LuSeO₃F [No. 11], (010) face, 10.3 Å film by HISS -> calculated smallest direct gap 6.033 eV
AgIBr₂ [No. 12], (100) face, 11.0 Å film by PBEsol+D3(BJ) -> calculated smallest direct gap 0.271 eV
La₃AgO₆ (lanthanum silver oxide) [No. 10], (110) face, 9.5 Å film by HSEsol -> calculated smallest direct gap 2.484 eV
In₂Ga₂AlAs₅ (indium gallium aluminum arsenide) [No. 119], (100) face, 8.2 Å film by HSE12s+SOC -> calculated smallest direct gap 1.725 eV
Cs₅H₄Br [No. 12], (010) face, 9.1 Å film by HSE06 -> calculated smallest direct gap 3.144 eV
Cs2PoAt6 [Fm-3m], (111) surface, 20.7 Å film by HSE06 -> calculated smallest direct gap 1.768 eV
Ca₃Ag₂F₈ (calcium silver fluoride) [No. 10], (001) face, 9.6 Å film by HSE03+SOC -> calculated smallest direct gap 4.144 eV
HgZnTe₂ (mercury zinc telluride) [No. 33], (100) face, 3.8 Å film by PBEsol -> calculated smallest direct gap 1.485 eV
NaSe [P63/mmc] by HISS -> calculated smallest direct gap 1.880 eV
K2NaNbSe4, (100) film, about 12 Å thick (on the ordered crystal's own axes), with Te for the outermost Se by HISS+SOC -> calculated smallest direct gap 2.269 eV
Cs₂BaCd₂Te₄ (cesium barium cadmium telluride) [No. 12], (010) face, 4.7 Å film by HSE06 -> calculated smallest direct gap 2.693 eV
CsRbCaCl₄ (cesium rubidium calcium chloride), thin (100)-oriented layer, about 8 Å thick by PBEsol -> calculated smallest direct gap 4.623 eV
CdPb₄S₃Se₂ [No. 107], (100) face, 8.4 Å film by HSE06 -> calculated smallest direct gap 1.868 eV
K2CdSnS4 [I-42m] by HSE12s -> calculated smallest direct gap 3.369 eV
SrGaAlS4 [P4/nbm] by r2SCAN -> calculated smallest direct gap 3.427 eV
LaBiO3 [P21/c], (010) surface, 9.5 Å film by r2SCAN -> calculated smallest direct gap 3.141 eV
CdHg₃Te₄ (cadmium mercury telluride) [No. 160], (112̄0) face, 6.9 Å film by r2SCAN+D3(BJ)-ATM -> calculated smallest direct gap 1.169 eV
InGaAs2 [I-42d], (110) surface, 8.3 Å film by HSEsol -> calculated smallest direct gap 1.641 eV; vs experimental value: Ga0.5In0.5As (alloy, F-43m): band gap 0.72 eV (polycrystal, 300 K, direct, n = 5e16 to 2.5e18 cm-3, photoconductivity)
GaIn₄PAs₄ [No. 8], (010) face, 6.3 Å film by HSE06 -> calculated smallest direct gap 1.387 eV
TlPtAsO6 [P312], (11-20) surface, 7.6 Å film by HSE06 -> calculated smallest direct gap 1.664 eV
Zn₂Ag₂TeO₆ [No. 12], (010) face, 4.6 Å film by HSE06 -> calculated smallest direct gap 3.010 eV
PbFI [P4/nmm] by HSEsol -> calculated smallest direct gap 2.473 eV
MgBe2P2 [P-3m1], (11-20) surface, 12.7 Å film by HSE06 -> calculated smallest direct gap 1.676 eV
InAl3P2Sb2 [P3m1], (11-20) surface, 8.3 Å film by SCAN+rVV10 -> calculated smallest direct gap 1.558 eV
AlBN₂ [No. 7] by HSE06 -> calculated smallest direct gap 4.486 eV
MgZrN₂ (magnesium zirconium nitride) [No. 141] by HISS -> calculated smallest direct gap 2.190 eV
Cd3S2Te [Imm2], (100) surface, 6.4 Å film by HISS+SOC -> calculated smallest direct gap 2.832 eV
Ag₃Cd₂BiO₆ (silver cadmium bismuth oxide) [No. 12], (010) face, 10.1 Å film by HSE06 -> calculated smallest direct gap 1.026 eV
inverse perovskite Ba₃GeO [No. 62], (100) face, 11.3 Å film by sX-LDA (remark: doubtful: the gap is so narrow that the bands may be crossed or inverted) -> calculated smallest direct gap 0.062 eV; vs experimental value: Ba3GeO (Pnma): optical gap 0.58 eV (at an unstated temperature, by diffuse reflectance, on a polycrystal)
PdZnF₆ (palladium zinc fluoride) [No. 148] by TASK -> calculated smallest direct gap 2.150 eV
GaTaO₄ (gallium tantalum oxide) [No. 60] by PBEsol -> calculated smallest direct gap 3.048 eV
MoN2 [P-6m2] by LDA -> calculated smallest direct gap 1.253 eV